First-principles data

BaTa₂O₆ (C2/m) by DFT-r2SCAN => mean distance from the Ba site to its 6 nearest neighbours 2.671 Å
YTiAl4 (F-43m) by MACE-MPA-0 (machine-learned potential) => longitudinal speed of sound in a polycrystal 7.241 km/s, transverse speed of sound in a polycrystal 4.310 km/s, elastic Debye temperature 541.5 K
Na₃Mg₂BiO₆ (C2/m) by DFT-PBEsol (remark: without LO-TO splitting) => highest zone-center phonon frequency 548 cm⁻¹
In₂Bi₂Se₅ (P-3m1), -4.5% biaxial strain parallel to (0001), zero out-of-plane strain by rVV10 => energy relative to the unstrained cell 43.31 meV/atom, mean in-plane stress, positive in tension -5.945 GPa
LaCuSi (P6₃/mmc) by DFT-r2SCAN => lattice constant a 4.219 Å, lattice constant c 8.374 Å, density 5.932 g/cm³, mean distance to the nearest neighbour 2.694 Å, shortest distance from La to its first shell of neighbours 3.212 Å, longest distance from La to its first shell of neighbours 3.212 Å [experiment: a = 4.265, c = 8.154 Å (diffraction)]
orthorhombic LaLuO₃, +2% (001) biaxial strain by r2SCAN+SOC => computed smallest direct gap 4.525 eV [experiment: LaLuO3 (Pnma): optical gap = 5.6 eV (at an unstated temperature, on a single crystal)]
Ta₂As (P-62m) by PET-MAD-S 1.6 (machine-learned potential) (remark: without LO-TO splitting) => highest zone-center phonon frequency 287 cm⁻¹
Sc2RhPd (P4/mmm) by DFT-PBEsol => bulk modulus 137 GPa
ordered MgSe₀.₁₂₅S₀.₁₂₅Te₀.₇₅ (Pm) by DFT (LDA) => volume 30.0 Å³ per atom
SnGe₂ (P-3m1), +1% (0001) biaxial strain by DFT-PBEsol => density of states within about 0.2 eV of the Fermi level 0.066 states/eV per atom, energy relative to the unstrained cell 2.053 meV/atom, mean in-plane stress, positive in tension 1.204 GPa
Bi₂S₂Se (Immm) by HSEsol => computed band gap 1.16 eV
SrZrPd₂ (P4/mmm), -0.5% (001) biaxial strain by PET-OMAD-S (machine-learned potential) => energy relative to the unstrained cell 0.511 meV/atom, mean in-plane stress, positive in tension -0.767 GPa
TaPd₂ (Immm), -0.75% (100) biaxial strain by DFT-PBEsol => lowest optical phonon at the zone centre (negative if imaginary) 123.5 cm⁻¹
ordered Zr₀.₅Ti₀.₅PtSi (P-4m2), -2.4% (100) biaxial strain by MACE-MPA-0+D3(BJ) (machine-learned potential) => volume 17.2 Å³ per atom
ordered Mg₀.₂₅Cd₀.₅Zn₀.₂₅O (Imma) by DFT (LDA) (remark: doubtful: it includes the strain energy of another functional's geometry) => formation energy -1.63 eV per atom
Li₂SrPbP₂ (P-3m1) by DFT-PBEsol => lowest optical phonon at the zone centre (negative if imaginary) 62.79 cm⁻¹, onset of strong absorption (10 per μm) 1.251 eV, reflectance at 589 nm 54.09 %, refractive index at 589 nm 4.606, extinction coefficient at 589 nm 2.950, refractive index at 193 nm 1.179